tetragonal BaO2 [I4/mmm] by r²SCAN+D3 (remark: of the electrons alone, at long wavelengths) → refractive index 1.84, birefringence 0.0733; vs expt.: refractive index 1.775 (at 589 nm, middle principal value)
orthorhombic GdScO3 by RPBE (remark: of the electrons alone, at long wavelengths) → refractive index 2.22, birefringence 0.0620; vs expt.: GdScO3 (Pnma): refractive index 2.17 (film, ellipsometry at 400 nm)